Simulation summary

compound	symmetry	theory	volume per atom [Å³/atom]	experiment
P4O6S2	C2/c	r²SCAN+D4	17.1	-
K2PdCl6	P21/c	DFT (PBE)	27.9	K2PdCl6 (Fm-3m): volume = 24.86 Å³/atom (diffraction)
MnPd3O4	Cmmm	HSE06 hybrid DFT	12.6	-
Mn3Cu3GeP2	P-62m	r2SCAN meta-GGA	13.7	-
CmHfTaO6	P-1	r2SCAN meta-GGA	12.8	-
RbBa2ThAs3	Cc	r²SCAN+rVV10	31.6	-
Cu2PNS2	Cmc21	r2SCAN meta-GGA	14.2	-
orthorhombic Ca2Sn	-	DFT (PBE)	32.1	-